Ge2NbTiO8 (space group No. 21) by r²SCAN → magnetic moment 0.08 μB per atom
SnGeSi (space group No. 12) by PET-OMAD-S (machine-learned potential) → formation energy per atom 0.07 eV atom⁻¹
D03 Fe3Ni by r²SCAN → bulk modulus B0 185 GPa
Ba2Pb2ZrNb3O12 (space group No. 107) by RPBE (remark: doubtful: it includes the strain energy of another functional's geometry) → formation energy per atom -2.41 eV atom⁻¹
Si3C (space group No. 156) by r2SCAN+rVV10 → electronic density of states near the Fermi level (within about 0.4 eV) 0.171 states/eV per atom
KO3Br (space group No. 160), neutral potassium vacancy (V(K)), 45-atom supercell, referenced to the pure elements by MACE-MPA-0 (machine-learned potential) → formation enthalpy 3.62 eV
TiTaNbC3 (space group P3m1), neutral Ti-on-Nb antisite, 24-atom cell by PBEsol → electronic density of states near the Fermi level (within about 0.4 eV) 0.312 states/eV per atom
shandite Ni3Sn2S2 by LDA (remark: doubtful: it includes the strain energy of another functional's geometry) → formation energy per atom -0.51 eV atom⁻¹
Mo6C5 (space group C2/m) by PBEsol → electronic density of states near the Fermi level (within about 0.4 eV) 0.575 states/eV per atom
ZrTaTe4 (space group P-3m1), Br substituting for Te (next to 3 Zr), 25% Br by r²SCAN → electronic density of states near the Fermi level (within about 0.4 eV) 0.513 states/eV per atom
ordered AlP0.5As0.5 (space group No. 156), neutral arsenic vacancy (V(As)), biaxial ε∥ = +1.2% on (0001), 36 atoms/cell by r²SCAN (remark: doubtful) → total magnetic moment per cell 0.997 μB
Mn (space group No. 225) by PBE → calculated band gap 0.00 eV; vs measured: Mn (P4132): band gap = 0 eV (a metal, no gap)
EuO (110) (space group No. 225), slab thickness = 5.3 Å by r²SCAN → work function 2.30 eV; vs measured: EuO (Fm-3m): work function = 1.8 eV
MgZn3S2Se2 (11-20) (space group No. 156), slab thickness = 4.0 Å by r2SCAN+D3(BJ)-ATM → ionization energy 6.41 eV
MnBi2S4 (space group No. 166), atomically thin sheet, 2-layer by LDA → electron affinity χ 4.96 eV
MgZnGa3AlO8 (space group No. 160) by PBEsol → me* 0.28 m₀
4H-Ge (space group P63/mmc) by PBEsol → atomic volume 22.8 Å³/atom; vs measured: Ge (Fd-3m): volume = 22.63 Å³/atom (298 K, diffraction)
ordered Mg0.5Zn0.5O (10-10) (space group No. 166), slab thickness = 3.5 Å by PBE → electron affinity χ 4.10 eV
PtCd2Zn (space group P4/mmm) by PBE → electronic density of states near the Fermi level (within about 0.4 eV) 0.346 states/eV per atom
Nb4CN3 (space group No. 42), neutral niobium vacancy (V(Nb)) (next to 2 C and 4 N), 24-atom supercell, referenced to the pure elements by WC (remark: doubtful: it includes the strain energy of another functional's geometry) → formation enthalpy 4.41 eV
rock salt ZrN, neutral zirconium vacancy (V(Zr)), 54-atom host supercell by PBE → mean outward NN displacement Δr around the defect 0.085 Å, maximum displacement of a host atom from its unrelaxed position 0.085 Å
wurtzite LiBr (space group No. 186) by PET-MAD-S 1.6+D3(BJ) (machine-learned potential) → formation energy per atom -1.89 eV atom⁻¹; vs measured: LiBr (NaCl type, Fm-3m): formation enthalpy = -83.9 kcal/mol (298 K)
Sr3Si6N2O12 (space group No. 147) by r²SCAN → ρ 3.669 g/cc, mean distance to the closest neighbouring atom 1.757 Å, unit-cell edge length a 7.397 Å, lattice parameter c 6.222 Å, mean nearest-neighbour (NN) distance of strontium for a coordination number of 6 2.724 Å
scheelite-type SrMoO4 (space group I41/a), (001) surface, 12.2 Å film by PBE → specific surface energy 0.38 J/m²